First-principles data

SiO2 (space group Ibam, orthorhombic), at 6 GPa; LDA; theoretical smallest direct gap 5.467 eV [measured: SiO2 (P42/mnm) at ambient pressure: optical gap 8.75 eV (single crystal, 290 K, optical absorption threshold)]
CdHfO3 (space group R-3), on the lattice of CaHfO3; HSE06+BSE; n(589 nm) with excitonic effects 2.201
ordered Sc0.4Ga0.2Al0.4N (space group R3m, rhombohedral), on the lattice of Sc2InAl2N5; HSE06; theoretical smallest direct gap 2.734 eV
LaOBr (space group P4/nmm), at 0.5 GPa; optB88-vdW; V/N 21.5 Å^3/atom [measured: LaOBr (P4/nmm) at ambient pressure: volume 21.31 Å³/atom (diffraction)]
Ti8Si5C (space group I-4, tetragonal); PBEsol; elastic constant C33 262.9 GPa; elastic constant C44 52.14 GPa; Poisson's ratio from the Hill-averaged bulk and shear moduli 0.275; longitudinal sound speed in the polycrystalline material 7.528 km/s; transverse elastic wave velocity in the polycrystal 4.197 km/s; Debye temperature from elastic constants 572.1 K
ordered Cs2CdSn0.5Si0.5 (space group Amm2, orthorhombic), on the lattice of Cs4Zn2SnSi; LC-ωPBE+SOC (remark: without LO-TO splitting); highest Γ-point phonon frequency 336 cm⁻¹
SrCuSi (strontium copper silicide) (space group P-6m2, hexagonal); AM05; in-plane ρ_0 × λ (⊥ c) 10.26 10⁻¹⁶ Ω m²; bulk resistivity × MFP, c direction 55.87 10⁻¹⁶ Ω m²
Sr2ZrTiN4 (space group P4mm); PBEsol; theoretical smallest direct gap 0.820 eV
Sb2O5 (space group C2/c, monoclinic); optB86b-vdW (remark: doubtful: it includes the strain energy of another functional's geometry); E_form -1.44 eV/atom [measured: formation enthalpy -971.9 kJ/mol (298 K, Barin thermochemical tables)]
B1 MgSe, +5.4% shear strain between [110] and [001]; GW (G₀W₀@PBE); theoretical bandgap 2.65 eV [measured: unstrained MgSe (zinc blende, F-43m): band gap 4.05 eV (300 K)]
NaAg3SiSe4 (space group P-43m, cubic); LDA; V/N 27.8 Å^3/atom
Ca3HgF8 (calcium mercury fluoride) (space group Pm-3m, cubic); B3PW91; theoretical bandgap 5.52 eV
Ru-Rh-Sn compound Ru3RhSn8 (space group P422, tetragonal), +2% biaxial strain in the (100) plane, other dimensions held; PBEsol; electronic density of states near the Fermi level (within about 0.4 eV) 0.598 states/eV per atom; strain energy E_s 14.03 meV atom⁻¹; mean in-plane stress (negative in compression) 5.521 GPa
Ni3In (space group I4/mmm); PBEsol; minimum optical phonon frequency ω_min at the Γ point (imaginary modes negative) 151.4 cm⁻¹; basal-plane ρ_e-ph at 300 K 10.81 uOhm cm; phonon-induced electrical resistivity in the c direction at 300 K 6.964 uOhm cm; e-ph coupling constant 0.143; electron mean free path λ (300 K) 11.65 nm [measured: Ni3In (P63/mmc): resistivity 142 μΩ cm (film, 20 nm, in the basal plane, 300 K), resistivity 201 μΩ cm (film, 90 nm, in the basal plane, 300 K)]
AlGa2AsO7 (space group Cm, monoclinic); WC; theoretical bandgap 3.13 eV
In4NP2As (space group P3m1, trigonal); PBEsol; VRH shear modulus G 27.90 GPa; polycrystalline Young's modulus (Hill) 73.89 GPa; elastic constant C11 104.9 GPa; elastic constant C12 52.68 GPa; elastic constant C13 45.52 GPa; elastic constant C33 135.1 GPa